Simulation summary

Y3AsS2 in #164, wavelength: 633, thickness: 200 by PBEsol, for the best-conducting or the mean polarisation (remark: above a zero of ε1 at 1.89 eV that is too damped to count) -> energy ħω_pl of the lowest plasma resonance (highest-conductivity or mean polarisation) 17.26 eV
CsSn(CO3)F in #187 by r2SCAN -> average volume per atom 18 Å3/atom
actinium(III) chloride in #176 by r2SCAN+rVV10 -> average volume per atom 29 Å3/atom; vs experimental value: volume = 28.74 Å³/atom (diffraction)
CaCd2 in Imma by r2SCAN -> average volume per atom 26 Å3/atom
InTiTaO6 in P21/c by evGW0 -> calculated bandgap 5.6 eV
phenakite-type lithium zinc orthophosphate by HSE06 -> calculated bandgap 6.3 eV
KTaTe2 in #194 by HSE06+D3 -> net magnetization 0.0 μB per atom
Li2CuAs in P63/mmc by r2SCAN+rVV10 -> formation energy per atom -0.6 eV atom⁻¹
ZrI2Cl in Cmcm by r2SCAN+rVV10 -> width of the transparency window above the lowest plasmon 1.43 eV, width of the photon-energy interval showing hyperbolic behaviour 1.40 eV, CIELAB chroma C*ab 10, lightness in CIE L*a*b* colour space 44, a* 1, CIE b* -10
ordered In0.5Al0.5S in #15 by r2SCAN+rVV10 -> ρ 3.49 g/cm³, E_hull (compound itself excluded from the hull) 80 meV per atom, atomisation energy per atom 4.07 eV atom⁻¹
CaAu in Pnma by r2SCAN, for the best-conducting or the mean polarisation (remark: above a zero of ε1 at 2.84 eV that is too damped to count) -> energy ħω_pl of the lowest plasma resonance (highest-conductivity or mean polarisation) 7.98 eV
HgTe2O5 in #4 by r2SCAN+rVV10 -> calculated bandgap 2.4 eV
CaSiH in Cmcm by r2SCAN -> minimum plasma frequency over all directions 3.43 eV, maximum plasma frequency over all directions 5.46 eV, √⟨v_F²⟩ 7.21 10⁵ m/s, resistivity × mean free path (ρλ) 20.9 10⁻¹⁶ Ω m², best-axis ρλ product 12.3 10⁻¹⁶ Ω m², worst-axis ρλ product 32.1 10⁻¹⁶ Ω m²
La2Rh2In in #127 by r2SCAN -> calculated bandgap 0.0 eV
LiCdBS3 in P-6 by r2SCAN -> ρ 3.15 g/cm³, E_hull (compound itself excluded from the hull) 47 meV per atom, atomisation energy per atom 3.79 eV atom⁻¹
A15 Ta3Ge by r2SCAN -> formation energy per atom -0.2 eV atom⁻¹
RuOsAl2 in Fm-3m, wavelength: 633, thickness: 10 by PBEsol, for the best-conducting or the mean polarisation -> energy ħω_pl of the lowest plasma resonance (highest-conductivity or mean polarisation) 2.15 eV
SnNbSe2 in P-6m2 by r2SCAN, from the Fermi surface -> average plasma frequency 3.74 eV
RaBa in #221 by PBE -> net magnetization 0.0 μB per atom
LiTeF5 in #79, wavelength: 532 by crystal optics for second-harmonic generation (r2SCAN's bands, shifted to HSE06's gap) -> Δn(532 nm) 0.076, lower wavelength limit for phase matching 228 nm
RbAuS in #63 by r2SCAN -> electronic dielectric constant 4.16, lowest zone-center optical phonon frequency 34 cm⁻¹, highest Γ-point phonon frequency including LO–TO splitting 340 cm⁻¹
CdSb7As in #156 by r2SCAN+rVV10 -> average volume per atom 28 Å3/atom
strontium selenogallate in #66 by HSE06 -> calculated minimum direct energy gap 2.90 eV
gallium oxide hydroxide in #160 by r2SCAN -> ρ 4.85 g/cm³, E_hull (compound itself excluded from the hull) 24 meV per atom, atomisation energy per atom 4.41 eV atom⁻¹; vs experimental value: GaO(OH) (phase not stated): density = 5.23 g/cm³ (orthorhombic)
Mg6SbAsN2 in #123 by HSE06 -> calculated bandgap 1.8 eV
TeBr2Cl2 in #13 by r2SCAN+rVV10 -> calculated minimum direct energy gap 2.65 eV
zirconium trisulphide in #11, temperature: 300 by Boltzmann equation in r2SCAN+rVV10 -> directionally averaged lattice thermal conductivity κL at 300 K from the r2SCAN phonon BTE 12.35 W/(m K), κ_lat along the lowest-conductivity axis (T = 300 K, BTE, r²SCAN) 1.83 W/(m K), r2SCAN+rVV10 anisotropy ratio (max/min) of the lattice thermal conductivity at 300 K 12.7, mean fractional phonon linewidth ⟨Γ/ω⟩ at T = 300 K from vdW-corrected r²SCAN 1.1 %, off-diagonal fraction κOD/κL at 300 K (BTE, r2SCAN) 1 %
K2ZnGeO4 in I-4 by HSE06 -> calculated minimum direct energy gap 4.71 eV
Zr2B2S in #187 by r2SCAN -> electron-phonon resistivity at 300 K 16 μΩ cm
La4N2Se3 in #15 by r2SCAN+rVV10 -> calculated bandgap 1.9 eV
MgPtI6 in #148 by r2SCAN -> principal EFG component Vzz at I 80.33 10²¹ V/m², asymmetry parameter of the electric field gradient at the iodine site 0.42, ¹²⁷I nuclear quadrupole coupling constant 1336.4 MHz
potassium bismuth disulfide in #15 by r2SCAN+rVV10 -> mean refractive index change per unit pressure 88.80 10⁻³ per GPa, stress-optical constant C_max 132.34 per TPa, maximum acousto-optic figure of merit M2 for longitudinal waves 490.17 10⁻¹⁵ s³/kg, maximum n⁷p²/(ρv) for Brillouin scattering 7178 10⁻⁹ m² s/kg